DFT results

Fe3Al2Sn [P-3m1] was studied in r²SCAN+SOC, where its net magnetic moment μ equals 0.9 Bohr magnetons per atom.

Within GAM, ZnMnO3 [R-3] is found to have a net magnetic moment μ of 0.6 Bohr magnetons per atom.

monoclinic Pt2MoSe4Te2 [#12] was studied in r²SCAN+rVV10, where its net magnetic moment μ equals 0.3 Bohr magnetons per atom.

Within PBEsol, gamma′-Ni3Al [Pm-3m] (+1% uniaxial strain along [001]) is found to have a net magnetic moment μ of 0.2 Bohr magnetons per atom. In experiments on unstrained Ni3Al (Pm-3m), the net moment is 0.0563 μB/atom (at a low temperature).

monoclinic Fe2Sb2O7 [#12] (on the lattice of Fe2As2O7) was studied in rMS-RPBEl, where its net magnetic moment μ equals 0.7 Bohr magnetons per atom.

Within HSE06, orthorhombic Au2Pd3V [#65] (remark: not the ground state) is found to have a net magnetic moment μ of 0.5 Bohr magnetons per atom.

monoclinic MnAgO2 [#12] (-1% biaxial strain in the (100) plane) was studied in optB86b-vdW+SOC (remark: not the ground state), where its net magnetic moment μ equals 1.0 Bohr magnetons per atom.

Within r²SCAN, cubic RhFe2 [#227] is found to have a net magnetic moment μ of 2.2 Bohr magnetons per atom.

trigonal GdLi3As2 [#164] was studied in r²SCAN+SOC, where its net magnetic moment μ equals 1.2 Bohr magnetons per atom.

Within r²SCAN+SOC, cubic InCo [#221] is found to have a net magnetic moment μ of 0.4 Bohr magnetons per atom.

Within r²SCAN, orthorhombic WMo2Mn6 [#69] (remark: doubtful) is found to have a net magnetic moment μ of 1.6 Bohr magnetons per atom.

Within optB88-vdW+U, ilmenite-type NiMnO3 (-3% biaxial strain in the (0001) plane) is found to have a net magnetic moment μ of 0.2 Bohr magnetons per atom. When unstrained NiMnO3 (ilmenite, R-3) is measured, the saturation moment per atom is 0.14 μB (approximate, per formula unit).

Within r²SCAN+rVV10, tetragonal Cr2SrC2 [#139] (-1% biaxial strain in the (001) plane) is found to have a net magnetic moment μ of 0.7 Bohr magnetons per atom.

orthorhombic Sn2Rh4VNb [#65] was studied in HSE06 (remark: not the ground state), where its net magnetic moment μ equals 0.3 Bohr magnetons per atom.

L12 Fe3Ga [Pm-3m] (-1% biaxial strain in the (001) plane) was studied in PBEsol, where its net magnetic moment μ equals 1.7 Bohr magnetons per atom.

cubic CrNb3C4 [#221] (+1% biaxial strain in the (001) plane) was studied in LDA (VWN), where its net magnetic moment μ equals 0.2 Bohr magnetons per atom.

Within r²SCAN, Ni7Ag [Fm-3m] is found to have a net magnetic moment μ of 0.6 Bohr magnetons per atom.

Within r²SCAN+rVV10, tetragonal Ag4CoFePd6 [#139] (remark: not the ground state) is found to have a net magnetic moment μ of 0.5 Bohr magnetons per atom.

tetragonal VGaLi2O4 [#82] was studied in PBEsol, where its net magnetic moment μ equals 0.2 Bohr magnetons per atom.

rhombohedral PtCuF6 [#148] (-1% uniaxial strain along [0001]) was studied in MS1, where its net magnetic moment μ equals 0.1 Bohr magnetons per atom.

Within HSE06, tetragonal CrP [#109] (on the lattice of VP) is found to have a net magnetic moment μ of 0.7 Bohr magnetons per atom.

Within PBEsol, quaternary Heusler MnCoNiSn [F-43m] (+0.5% biaxial strain in the (001) plane) is found to have a net magnetic moment μ of 1.2 Bohr magnetons per atom. Experiment gives unstrained MnCoNiSn (F-43m) a saturation moment per atom of 1.2 μB (5 K, magnetisation isotherm to 50 kOe).

Within r²SCAN, Sr2CrNbO6 [C2/m] (remark: not the ground state) is found to have a net magnetic moment μ of 0.3 Bohr magnetons per atom.

cubic NiCuH3 [#221] (on the lattice of LiNiH3) was studied in LDA, where its net magnetic moment μ equals 0.0 Bohr magnetons per atom.